Computed values

crystal; space group; case; experiment; method; V/N [Å³ per atom]
Cd5ZnSSe5; Pm, no. 6; -; -; SevenNet-l3i5 (machine-learned potential); 28.1
α-silicon nitride; -; [11-20] axis strained uniaxially by -0.8%; unstrained Si3N4 (P31c): volume 10.49 Å³/atom (diffraction); DFT (PBE); 10.6
Ti2Ge2SeS; P4mm, no. 99; -; -; DFT (LDA); 15.6
NbMoS3; P21/m; -; -; DFT (r2SCAN); 17.3
Ti2CN; R-3m, no. 166; [1-100] axis strained uniaxially by +1.2%; -; DFT (PBE); 9.9
AlCu; R-3m, no. 166; -; AlCu (C2/m): volume 14.03 Å³/atom (diffraction); DFT (PBE); 13.8
Li2MnCoP2; P-4m2; +1% biaxial strain in the (001) plane; -; r2SCAN+rVV10; 13.3
CuAu-ordered GaSb0.5As0.5; -; (100) biaxial strain, ε = +1.5%; -; PW91; 27.9
bcc niobium metal; -; -; volume 17.98 Å³/atom (diffraction); SevenNet-l3i5 (machine-learned potential); 18.3
Hf2GeSiO8; I-4, no. 82; at 6 GPa; -; MACE-MPA-0 (machine-learned potential); 10.0
TaMo5N6; P3m1, no. 156; -; -; MACE-MPA-0 (machine-learned potential); 12.1
Ti3NbN4; I4/mmm; +1% biaxial strain in the (110) plane; -; CHGNet 0.3.0 (machine-learned potential); 10.0
WMoSe2Te2; P3m1; at 4.5 GPa; -; PBE+D3(BJ); 20.4
HfO2; Pca21; -2% biaxial strain in the (001) plane; unstrained HfO2 (P21/c): volume 11.53 Å³/atom (diffraction); SevenNet-0 (machine-learned potential); 10.9
lithium iron arsenide; P4/nmm, no. 129; [001] axis strained uniaxially by +1.5%; unstrained LiFeAs (P4/nmm): volume 14.94 Å³/atom (100 K, diffraction); DFT (PBEsol); 14.4
TiWAgCu2; I4mm; -; -; LAK; 15.3